{"formula": "tetragonal scandium tantalate", "sg": "P-4m2, no. 115", "xc": "DFT-r2SCAN", "remark": "without LO-TO splitting", "highest-frequency Γ mode without LO–TO splitting [cm-1]": 689}
{"formula": "orthorhombic AsGaInP", "sg": "Pmm2, no. 25", "case": "biaxially strained by -0.5% in the (100) plane", "xc": "DFT-PBE", "remark": "without LO-TO splitting", "highest-frequency Γ mode without LO–TO splitting [cm-1]": 309}
{"formula": "tetragonal Bi2GeTe4", "sg": "I-4m2, no. 119", "experimental value": "Bi2GeTe4 (R-3m): highest zone-centre phonon = 159.8 cm⁻¹ (single crystal, 4 K, Raman scattering)", "xc": "SevenNet-0 (machine-learned potential)", "remark": "without LO-TO splitting", "highest-frequency Γ mode without LO–TO splitting [cm-1]": 102}
{"formula": "δ-tungsten mononitride", "sg": "P-6m2, no. 187", "case": "+1.6% uniaxial deformation along [1-100]", "xc": "DFT-PBE", "remark": "without LO-TO splitting", "highest-frequency Γ mode without LO–TO splitting [cm-1]": 461}
{"formula": "hexagonal Co2In9K", "sg": "P6/mmm, no. 191", "xc": "DFT-PBE", "remark": "without LO-TO splitting", "highest-frequency Γ mode without LO–TO splitting [cm-1]": 239}
{"formula": "tetragonal Bi2GeSe2Te2", "sg": "I-4m2, no. 119", "xc": "PET-MAD-S 1.6 (machine-learned potential)", "remark": "without LO-TO splitting", "highest-frequency Γ mode without LO–TO splitting [cm-1]": 141}
{"formula": "hexagonal diamond silicon", "sg": "P63/mmc, no. 194", "case": "-0.5% uniaxial deformation along [1-100]", "experimental value": "unstrained Si (4-layer polytype, P63/mmc): highest zone-centre phonon = 516 cm⁻¹ (powder, Raman at room temperature)", "xc": "DFT-PBEsol", "remark": "without LO-TO splitting", "highest-frequency Γ mode without LO–TO splitting [cm-1]": 505}
{"formula": "rhombohedral MoSTe", "sg": "R3m, no. 160", "case": "biaxially strained by -2.4% in the (0001) plane, cell otherwise fixed", "xc": "PET-MAD-S 1.6+D3(BJ) (machine-learned potential)", "remark": "without LO-TO splitting", "highest-frequency Γ mode without LO–TO splitting [cm-1]": 404}
{"formula": "orthorhombic HfO4Sn", "sg": "Cmmm, no. 65", "case": "-1.5% [010] uniaxial strain, lateral dimensions fixed", "xc": "DFT (LDA)", "remark": "without LO-TO splitting", "highest-frequency Γ mode without LO–TO splitting [cm-1]": 802}
{"formula": "trigonal Al2InN6Sc3", "sg": "P31m, no. 157", "xc": "PET-OMat-S (machine-learned potential)", "remark": "without LO-TO splitting", "highest-frequency Γ mode without LO–TO splitting [cm-1]": 647}
{"formula": "trigonal SeTeW", "sg": "P-3m1, no. 164", "case": "biaxially strained by +2% in the (0001) plane", "xc": "DFT (LDA)", "remark": "without LO-TO splitting", "highest-frequency Γ mode without LO–TO splitting [cm-1]": 279}
{"formula": "L10 FeNi", "case": "-3% uniaxial deformation along [110]", "xc": "DFT-PBEsol", "remark": "without LO-TO splitting", "highest-frequency Γ mode without LO–TO splitting [cm-1]": 302}